DFT results

| Compound | Symmetry | Case | Method | Mean atomic volume [A^3/atom] | observed |
|---|---|---|---|---|---|
| ordered ZnS0.5Te0.5 | P3m1, no. 156 | - | HSE06 | 24.3 | - |
| ordered In0.5Al0.5Sb | P-4m2, no. 115 | at a pressure of 3 GPa | r2SCAN | 30.5 | - |
| intermetallic Ba2MgAl7 | P-4m2, no. 115 | - | r2SCAN | 24.4 | - |
| HP-Bi2O3 | P31c, no. 159 | biaxial ε_∥ = +1.6%, (10-10) plane | r2SCAN | 16.5 | unstrained Bi2O3 (P-421c): volume = 16.91 Å³/atom (diffraction) |
| alpha-Zr | - | - | HSE06 | 23.5 | volume = 23.28 Å³/atom (diffraction) |
| Ga2AlP2As | P-3m1, no. 164 | at a pressure of 4.5 GPa | MACE-MPA-0 (machine-learned potential) | 16.5 | - |
| AlB4P3As2 | R3m, no. 160 | at a pressure of 3 GPa | PET-OMAD-S (machine-learned potential) | 13.6 | - |
| Cs2H2FI3 | Fmm2, no. 42 | - | LDA | 34.8 | - |